DFT results

TiTlAlAs$_{2}$ (space group P$\bar{4}$m2)
functional: PET-OMat-S (machine-learned potential)
cell volume per atom: 26.5 Å³ per atom

Na$_{6}$CS (space group Pmmm)
functional: PET-OMAD-S (machine-learned potential)
cell volume per atom: 26.4 Å³ per atom

FePd$_{3}$PtNi$_{3}$ (space group P$\bar{4}$m2)
functional: PET-OMat-S (machine-learned potential)
cell volume per atom: 13.3 Å³ per atom

Ge2Sn (space group I-4m2)
functional: GFN1-xTB (tight binding)
cell volume per atom: 26.8 Å³ per atom

Ru$_{9}$Rh (space group P$\bar{6}$m2), biaxially strained by +2.4% in the (0001) plane
functional: GFN1-xTB (tight binding)
cell volume per atom: 14.6 Å³ per atom

4H-BaRuO$_{3}$ (space group P6$_{3}$/mmc), biaxially strained by +1.5% in the (0001) plane
functional: DFT (PBEsol)
cell volume per atom: 13.6 Å³ per atom
experiment: unstrained BaRuO3 (R-3m): volume = 13.78 Å³/atom (diffraction)

ordered NiSi$_{0.25}$Ge$_{0.75}$ (space group Pm)
functional: optB88-vdW
cell volume per atom: 13.7 Å³ per atom

Ti2Rh5Ni2Al5 (space group P4mm)
functional: SevenNet-l3i5 (machine-learned potential)
cell volume per atom: 13.6 Å³ per atom

layered perovskite Sr$_{2}$RuO$_{4}$, biaxially strained by -1.6% in the (001) plane
functional: DFT (PBE)
cell volume per atom: 13.6 Å³ per atom
experiment: unstrained Sr2RuO4 (I4/mmm): volume = 13.60 Å³/atom (diffraction)

CdMn$_{2}$ZnTe$_{4}$ (space group R3m), uniaxial [11$\bar{2}$0] strain of -0.8%
functional: SevenNet-l3i5 (machine-learned potential)
cell volume per atom: 32.4 Å³ per atom

PdSnSb$_{2}$ (space group R3m)
functional: PET-MAD-S 1.6 (machine-learned potential)
cell volume per atom: 30.4 Å³ per atom

Ba2Si3 (space group Imm2)
functional: DFT (PBEsol)
cell volume per atom: 29.6 Å³ per atom

GeSnSe$_{2}$Te (space group R3m)
functional: rVV10
cell volume per atom: 27.6 Å³ per atom

MnFe$_{2}$Si (space group Fm$\bar{3}$m), uniaxial [111] strain of +1%
functional: PET-OMat-S (machine-learned potential)
cell volume per atom: 10.9 Å³ per atom
experiment: unstrained MnFe2Si (Fm-3m): volume = 10.92 Å³/atom (diffraction)

HfNb$_{3}$Si$_{4}$ (space group Pm), uniaxial [100] strain of +1.2%
functional: PET-OMat-S (machine-learned potential)
cell volume per atom: 16.0 Å³ per atom

ordered Hf$_{0.25}$Zr$_{0.75}$O$_{2}$ (space group C2/m)
functional: DFT (PBEsol)
cell volume per atom: 10.9 Å³ per atom

BaCaCd$_{4}$Sb$_{4}$ (space group P2/m), uniaxial [010] strain of +4.5%
functional: DFT (PBE)
cell volume per atom: 32.1 Å³ per atom

Pb$_{6}$SSe$_{2}$Te$_{3}$ (space group C2/m)
functional: DFT (PBEsol)
cell volume per atom: 30.3 Å³ per atom

Sc2InAl2N5 (space group I4/mmm), +1% uniaxial strain along [001]
functional: MACE-MPA-0+D3(BJ) (machine-learned potential)
cell volume per atom: 10.6 Å³ per atom

GeBi$_{3}$SbS$_{7}$ (space group P3m1)
functional: rev-vdW-DF2
cell volume per atom: 24.7 Å³ per atom

InGaPAs (space group P$\bar{4}$m2), biaxially strained by +0.75% in the (001) plane
functional: DFT (PBEsol)
cell volume per atom: 24.1 Å³ per atom

ZnHgSSe (space group Pmm2), biaxially strained by +3% in the (001) plane
functional: revPBE
cell volume per atom: 26.4 Å³ per atom

SnGeSi2O8 (space group Immm), at 6 GPa
functional: PET-OMAD-S (machine-learned potential)
cell volume per atom: 9.1 Å³ per atom

Co$_{2}$PtRh (space group Cmmm)
functional: PET-OMat-S (machine-learned potential)
cell volume per atom: 13.0 Å³ per atom